First-principles data

Task: estimate the DFT (r2SCAN) result for Sr3Cu2Zn4 (C2/m).
Answer: cell volume per atom 24 Å³/atom

Q: What does DFT (r2SCAN) give for ScAuSi (P-62m)?
A: The cell volume per atom is 17 Å³/atom.
As measured, ScAuSi (P-6m2) has a volume of 17.42 Å³/atom (diffraction).